First-principles data

r²SCAN gives K3AuGe4 (space group No. 59) a volume of 30.3 Å³/atom. Measurements on it find a volume of 30.13 Å³/atom (diffraction).
EAM (force field) predicts that Co5Au (space group Cmmm) has a lowest optical phonon at the zone centre (negative if imaginary) of 120.7 cm⁻¹.
HSE06 gives ordered Hf0.5Ti0.5Rh3 (space group No. 123) (biaxial ε∥ = -2.4%, (001) plane) a theoretical band gap of 0.00 eV.
r2SCAN+D3(BJ) predicts that C18H16N2O4 (space group No. 2) has a longest distance from H to its first shell of neighbours of 1.088 Å.
PET-OMat-S (machine-learned potential) gives L12 Ni3Fe a volume of 11.0 Å³/atom. In experiments on Ni3Fe (Pm-3m), the volume is 11.14 Å³/atom (diffraction).
vdW-DF-cx predicts that rock-salt hafnium nitride (remark: doubtful: it includes the strain energy of another functional's geometry) has an energy of formation of -2.00 eV/atom. As measured, it has a formation enthalpy of -88.2 kcal/mol (B1, 298 K).
GGA-PBEsol predicts that Zr2V3Cu (space group R-3m) has a volume of 15.7 Å³/atom.
GGA-PBEsol predicts that double perovskite Cs2CuSbCl6 has a volume of 27.0 Å³/atom.
PET-OMat-S (machine-learned potential) gives Sc4Pt3Zn (space group P4/mmm) (-0.8% biaxial strain in the (001) plane) a volume of 18.1 Å³/atom.
GGA-PBEsol predicts that Ta3W2Mo3 (space group No. 71) (under uniaxial strain of +1.6% in the [010] direction) has a volume of 16.3 Å³/atom.
PBEsol+DMFT predicts that Cr3NiP4 (space group No. 9) has a largest lasting moment of a d shell in the paramagnet of 0.819 μB, a largest instantaneous moment of a d shell of 2.064 μB and a mass enhancement of the quasiparticles of 1.620.
GGA-PBEsol gives HfIrGa5 (space group P4/mmm) a volume of 16.7 Å³/atom.
HSE06+D3 predicts that C6H6S6 (space group P21/c) (+0.8% uniaxial strain along [010]) has a volume of 14.1 Å³/atom. As measured, unstrained C6H6S6 (P21/c) has a volume of 14.51 Å³/atom (293 K, diffraction).
GGA-PBEsol gives Sc4RuCu2Zn (space group No. 166) an energy of formation of -0.39 eV/atom.
GGA-PBEsol gives MnCu2SeO6 (space group No. 146) (constrained to the MnCu2TeO6 lattice) a net moment of 0.10 μB/atom.
Stillinger-Weber (force field) predicts that ordered Hg0.4Zn0.6Te (space group No. 160) has a shear modulus (Hill average) of 17.75 GPa, a Young's modulus (Hill average) of 47.48 GPa, an elastic constant C11 of 79.30 GPa, an elastic constant C12 of 38.47 GPa, an elastic constant C13 of 33.35 GPa and an elastic constant C33 of 71.45 GPa.
PET-OMat-S (machine-learned potential) predicts that HfIrCuIn (space group No. 216) has a lowest optical phonon at the zone centre (negative if imaginary) of 87.37 cm⁻¹.
GGA-PBEsol gives K4Na2AsBi (space group P-6m2) a volume of 35.2 Å³/atom.
HISS predicts that Nb6AlSnC2 (space group No. 225) has a density of states within about 0.2 eV of the Fermi level of 1.188 states/eV per atom.
MACE-MPA-0 (machine-learned potential) gives Y3CoTe (space group P21/m) (+1.5% shear strain between [010] and [100]) an energy relative to the unstrained cell of 0.578 meV/atom and a shear stress of 0.473 GPa.
GGA-PBEsol predicts that HfFeCd4 (space group No. 216) (remark: not the ground state; without LO-TO splitting) has a top optical phonon of 280 cm-1.
TM gives ordered ScNb3As0.5P1.5 (space group No. 38) (remark: doubtful: it includes the strain energy of another functional's geometry) an energy of formation of -0.90 eV/atom.
PET-OMat-S (machine-learned potential) gives Zr2Nb2B3 (space group No. 12) a volume of 15.2 Å³/atom.
r2SCAN+rVV10 gives Hf2ZrSe4Te2 (space group No. 8) (remark: doubtful: the gap is so narrow that the bands may be crossed or inverted) a theoretical band gap of 0.09 eV.